Simulation summary

non-crystalline In-Ga oxide of metal composition In:Ga = 1:1, Ga atom (bonded to 4 O and 1 H; to 5 O without the defect; 2.08 Å from the defect) at an O vacancy holding one H (charge +1; as H on metal; the missing O was bonded to 2 In and 2 Ga; nearest metals In at 2.2 Å, Ga at 2.4 Å, Ga at 2.4 Å, In at 2.8 Å and Ga at 3.4 Å) by HSE06 on r2SCAN geometries (remark: such values missed their lab check; a learned potential made the glass) → nuclear quadrupole coupling constant C_Q of ⁷¹Ga 22.4 MHz
bare Cu(110), (dimethylamino)trimethylsilane adsorbed, 1.08 nm² cell by transition-state theory on r2SCAN+rVV10 → Arrhenius activation energy for molecular desorption (250 °C) 1.22 eV, lg(A/s⁻¹) for desorption of the undissociated molecule, T = 250 °C 18.1, 150 °C rate constant for desorption as the intact molecule, as log10(k/s⁻¹) 3.5, 250 °C rate constant for desorption as the intact molecule, as log10(k/s⁻¹) 6.3, 350 °C rate constant for desorption as the intact molecule, as log10(k/s⁻¹) 8.1, 450 °C rate constant for desorption as the intact molecule, as log10(k/s⁻¹) 9.5
SiI₃OCH(CH₃)₂ on the Si-terminated C49-TiSi₂(021) surface (a < c < b) by r2SCAN+rVV10//rev-vdW-DF2 (remark: the same calculation in rev-vdW-DF2 missed its lab check) → adsorption energy (negative values indicate binding) -0.70 eV, formation energy relative to CH₄(g), H₂O(g), SiH₄(g), HI(g) and H₂(g) -1.42 eV
ZrP₂ (zirconium phosphide) (space group Pnma, orthorhombic) by rev-vdW-DF2 → volume 17 Å³ per atom [expt.: volume 16.69 Å³/atom (diffraction)]
bare Mo(110), C atom (bonded to H and 2 C, and to Mo of the surface; one of 2 alike) of intact adsorbed RuCp2, coverage 0.89 per nm² by r2SCAN+rVV10 (remark: partly dissociated, with a bond stretched by over 18%) → C-H bond distance 1.09 Å, minimum C–C bond length 1.41 Å, max. C-C bond distance 1.48 Å, d(C–Mo_surf) 2.30 Å, height z (z = 0 at the top heavy atom of the adsorbate-free surface) 2.4 Å
gas-phase reaction HfCp2Cl2 + cyclo[CH2SiH2CH2SiH2] → Hf(CH2SiH2CH2SiH2Cl)Cp2Cl, second reactant: a molecular model of a carbosilane ring of two Si; surface modeled: a low-k organosilicate by ωB97M-V//ωB97X-D3(BJ) (remark: not checked against measurements; another of the model's groups binds in the highest saddle, which may lie too low) → ΔH‡(298 K) relative to separated reactants on the singlet surface 155.8 kJ mol⁻¹
Co (space group Fm3̄m, cubic), free-standing (111) slab, 2.2 nm thick,, 11 monolayers by r2SCAN on rescaled PBEsol geometries (remark: this method missed its lab check on elements' work functions) → workfunction ϕ 5.10 eV
pair of neutral Ti and Ba atoms in vacuum, lowest state found, E(AB) − E(A) − E(B) by scalar-relativistic LDA (remark: not checked against measurements) → interaction energy at a separation of 1.3 Å 48.68 eV, interaction energy at a separation of 1.4 Å 31.88 eV, interaction energy at a separation of 1.5 Å 20.65 eV, interaction energy at a separation of 1.6 Å 13.04 eV, interaction energy at a separation of 1.8 Å 4.451 eV, interaction energy at a separation of 2 Å 0.704 eV
w-GaN:Er with Er at 16.7% of cation sites, zero stress, single Ga₄₀Er₈N₄₈ SQS, monodomain state by r2SCAN+rVV10 (remark: not checked against measurements) → elastic stiffness constant C11 294 GPa, elastic stiffness constant C12 135 GPa, elastic stiffness constant C13 116 GPa, elastic stiffness constant C33 289 GPa, elastic stiffness constant C44 78 GPa
BH₃/Si(100)-p(2×2), clean surface with buckled dimers, molecular adsorption, coverage 0.85 nm⁻² by r2SCAN+rVV10 (remark: partly dissociated, with a bond stretched by over 18%) → q_ads (Bader, net) -0.96 e, adsorption-induced vacuum level shift 0.07 eV
monoclinic (P21/c) Hf0.5Zr0.5O2 with Ge on 6.25% of the cation sites, clamped to the polar phase's (001) plane at +2% biaxial strain, in its own lowest orientation, one quasi-random Hf15Zr15Ge2O64 cell by LDA (remark: not checked against measurements) → smallest pseudocubic lattice constant 5.057 Å, middle pseudocubic lattice parameter 5.076 Å, longest pseudocubic lattice constant 5.318 Å
non-crystalline Ga-Zn oxide of metal composition Ga:Zn = 2:1, Ga atom (bonded to 4 O at 1.81 to 1.92 Å), melt-quench model no. 1, without defects by r2SCAN with semicore states (remark: such values missed their lab check; a learned potential made the glass) → nuclear quadrupole coupling constant C_Q of ⁷¹Ga 17.9 MHz